DFT results

| Compound | Space group | System | expt. | Method | Remark | Result |
|---|---|---|---|---|---|---|
| wurtzite cadmium(II) sulfide | - | - | band gap 2.42 eV (hexagonal) | HSE06 | - | calculated minimum direct band gap 1.998 eV |
| tantalum metal | Im-3m, cubic | - | C44 82.5 GPa (single crystal), Poisson's ratio 0.35 (annealed), longitudinal speed of sound 4.146 km/s (bcc, zero-pressure term of linear pressure relation), transverse speed of sound 2.03 km/s, Debye temperature 240 K (compiled low-temperature limit) | PBEsol | - | c44 77.14 GPa; VRH Poisson's ratio 0.349; longitudinal sound speed in the polycrystalline material 4.225 km/s; v_t (polycrystal) 2.036 km/s; elastic Debye temperature θ_D 261.4 K |
| YTiSn | P4/nmm | - | - | PET-OMat-S (machine-learned potential) | without LO-TO splitting | highest-frequency Γ mode without LO–TO splitting 216 cm^-1 |
| LaPb3 | Pm-3m | at 4 GPa | - | PBE | doubtful | mean Fermi velocity ⟨v_F⟩ 5.280 10⁵ m/s |